Calculated properties

| compound | symmetry | case | theory | result | lab value |
|---|---|---|---|---|---|
| Zn<sub>3</sub>SSe<sub>2</sub> | P3m1 | +1% uniaxial deformation along [1-100], cell otherwise fixed | GW (G0W0 from PBE) | calculated E<sub>g</sub>^dir 2.325 eV | - |
| orthorhombic BiF<sub>3</sub> | - | -1% biaxial strain parallel to (001) | GGA-PBEsol | a 6.687 Å; b-axis lattice constant 7.099 Å; cell parameter along the c axis 4.455 Å; volumetric mass density 8.353 g/cm^3; average nearest-neighbor distance 2.381 Å; shortest center-to-vertex distance in the Bi coordination polyhedron 2.377 Å | BiF3 (Pnma): a = 6.56, b = 7.017, c = 4.845 Å (powder XRD, on the paper's own axes); unstrained BiF3 (phase not stated): density = 8.3 g/cm³ |